How well do first-principles methods describe CsCeCdSe3 (Cmcm)?

### Band gap
| source | value | notes |
|---|---|---|
| experiment | 2.4 eV | orthorhombic |
| PBEsol-1/2, on the r2SCAN+rVV10 structure | 0.31 eV | calculated |
| PBE | 0.25 eV | calculated |
| LDA | 0.00 eV | calculated |
| SCAN | 0.25 eV | calculated |
| PBEsol | 0.00 eV | calculated |
| B3LYP | 3.29 eV | calculated |
| HSE06 | 3.11 eV | calculated |
| PBE0 | 3.76 eV | calculated |
| r²SCAN | 1.03 eV | calculated |
| HSE06+D3 | 3.17 eV | calculated |
| r2SCAN+rVV10 | 1.09 eV | calculated |
| optB88-vdW | 0.34 eV | calculated |
| LC-ωPBE, on the r2SCAN+rVV10 structure | 7.78 eV | calculated |
| HSE06, on the r2SCAN+rVV10 structure | 3.11 eV | calculated |

### Volume
| source | value | notes |
|---|---|---|
| experiment | 32.91 Å³/atom | 153 K, diffraction |
| r²SCAN | 34.06 Å³/atom | calculated |
| revTPSS | 33.76 Å³/atom | calculated |
| HSE06 | 34.48 Å³/atom | calculated |
| PBEsol | 32.2 Å³/atom | calculated |
| vdW-DF-cx | 32.14 Å³/atom | calculated |
| r2SCANh | 34.05 Å³/atom | calculated |
| r2SCAN0 | 33.99 Å³/atom | calculated |
| PBE0 | 34.41 Å³/atom | calculated |
| rVV10 | 33.54 Å³/atom | calculated |
| PBE | 34.86 Å³/atom | calculated |
| LDA | 30.48 Å³/atom | calculated |
| BLYP | 37.71 Å³/atom | calculated |
| optB88-vdW | 33.11 Å³/atom | calculated |
| revPBE+D3 | 32.48 Å³/atom | calculated |

### Density
| source | value | notes |
|---|---|---|
| experiment | 5.233 g/cm³ | orthorhombic, 153 K, calculated from X-ray cell |
| r2SCAN+rVV10 | 5.24 g/cm³ | calculated |
| r²SCAN | 5.06 g/cm³ | calculated |